Calculated properties

Lithium incorporated on the beryllium sublattice (Li_Be) in strontium beryllium fluoride SrBeF4 (P21/c) (1 of 8 replaced) was studied in PBEsol, where its calculated largest spacing between adjacent energy levels near the Fermi level equals 7.388 eV and its calculated energy gap between occupied and unoccupied states equals 0.045 eV.
TlMnSbI6 (P312) was studied in optB88-vdW, where its calculated largest spacing between adjacent energy levels near the Fermi level equals 1.570 eV and its calculated energy gap between occupied and unoccupied states equals 1.570 eV.
SnPtS2Te2 (Pm) was studied in HSE12, where its calculated largest spacing between adjacent energy levels near the Fermi level equals 0.741 eV and its calculated energy gap between occupied and unoccupied states equals 0.741 eV.
the indium gallium aluminum phosphide In3Ga2Al3P8 (Cm) was studied in HSE06, where its calculated largest spacing between adjacent energy levels near the Fermi level equals 2.092 eV and its calculated energy gap between occupied and unoccupied states equals 2.092 eV.
Gallium incorporated on the tin sublattice (Ga_Sn) in barium tin oxide BaSnO3 (Imma) (1 of 6 replaced) was studied in r2SCAN, where its calculated largest spacing between adjacent energy levels near the Fermi level equals 1.656 eV and its calculated energy gap between occupied and unoccupied states equals 0.000 eV. Experiment gives BaSnO3 (cubic perovskite, Pm-3m) a band gap of 2.99 eV (single crystal, 298 K, indirect, melt-grown, undoped, optical absorption).
Within GW (G0W0 from r²SCAN), cobalt incorporated on the arsenic sublattice (Co_As) (6-fold site) in alpha-As2Te3 (1 of 12 replaced) is found to have a calculated largest spacing between adjacent energy levels near the Fermi level of 0.857 eV and a calculated energy gap between occupied and unoccupied states of 0.857 eV. As measured, undoped As2Te3 (monoclinic, C2/m) has a band gap of 1.0 eV (0 K).
Ti substituting for Mo (site 1 of 2) in alpha-NiMoO4 (C2/m) (1 in 4) was studied in HSEsol, where its calculated largest spacing between adjacent energy levels near the Fermi level equals 1.889 eV, its calculated energy gap between occupied and unoccupied states equals 1.889 eV, its M_tot per cell equals 6 μB and its largest atomic spin magnetic moment equals 1.718 μB. Experiment gives undoped NiMoO4 (C2/m) a band gap of 2.2 eV.
Within HSE06, Te substituting for S (site 1 of 2) in InPS2Se2 (P1) (1 in 12) is found to have a calculated largest spacing between adjacent energy levels near the Fermi level of 2.717 eV and a calculated energy gap between occupied and unoccupied states of 2.717 eV.
Within DD-r²SCANH, a neutral chromium vacancy (V_Cr) in CrAsSe (Pca21) (24-atom host supercell) is found to have a calculated largest spacing between adjacent energy levels near the Fermi level of 0.527 eV, a calculated energy gap between occupied and unoccupied states of 0.527 eV, a M_tot per cell of 18 μB and a largest atomic spin magnetic moment of 3.126 μB.
Within LDA, tin incorporated on the scandium sublattice (Sn_Sc) (site 2 of 2) in cubic Sc2O3 (Ia-3) (1 of 16 replaced) is found to have a calculated largest spacing between adjacent energy levels near the Fermi level of 2.901 eV and a calculated energy gap between occupied and unoccupied states of 0.064 eV. In experiments on undoped Sc2O3 (Ia-3), the band gap is 5.7 eV.
Within r²SCAN+D3(BJ), boron incorporated on the selenium sublattice (B_Se) (site 1 of 2) in gallium selenide GaSe (P-6m2) (1 of 16 replaced) is found to have a calculated largest spacing between adjacent energy levels near the Fermi level of 0.832 eV and a calculated energy gap between occupied and unoccupied states of 0.000 eV. Experimentally, undoped GaSe (epsilon (2H) layered polytype, P-6m2) has a band gap of 1.95 eV (optical absorption).
Within HSE06+D3(BJ), a neutral sulfur vacancy (V_S) (site 5 of 5) in Sn2Pt2S5Se3 (Pm) (24-atom host supercell) is found to have a calculated largest spacing between adjacent energy levels near the Fermi level of 0.459 eV and a calculated energy gap between occupied and unoccupied states of 0.443 eV.
Within HSE06, lead incorporated on the silicon sublattice (Pb_Si) (site 1 of 7) in SnGe4Si7 (P3m1) (1 of 28 replaced) is found to have a calculated largest spacing between adjacent energy levels near the Fermi level of 0.396 eV and a calculated energy gap between occupied and unoccupied states of 0.396 eV.
Within DD-r²SCANH, a neutral tellurium vacancy (V_Te) (next to 3 Ba, 2 Ca and 1 Sn) in barium calcium tin telluride Ba2CaSnTe4 (P2/m) (32-atom host supercell) (remark: doubtful) is found to have a calculated largest spacing between adjacent energy levels near the Fermi level of 1.134 eV.
Arsenic incorporated on the sulfur sublattice (As_S) (site 3 of 4) in barium aluminum sulfide BaAl4S7 (Pmn21) (1 of 14 replaced) was studied in DD-RSH-CAM, where its calculated largest spacing between adjacent energy levels near the Fermi level equals 2.405 eV, its calculated energy gap between occupied and unoccupied states equals 2.405 eV, its M_tot per cell equals 1 μB and its largest atomic spin magnetic moment equals 0.375 μB.
the lithium copper indium selenide LiCuIn2Se4 (I-42m) was studied in HSE06, where its calculated largest spacing between adjacent energy levels near the Fermi level equals 1.334 eV and its calculated energy gap between occupied and unoccupied states equals 1.334 eV. Experimentally, LiCuIn2Se4 (alloy, I-42d) has a band gap of 1.5 eV.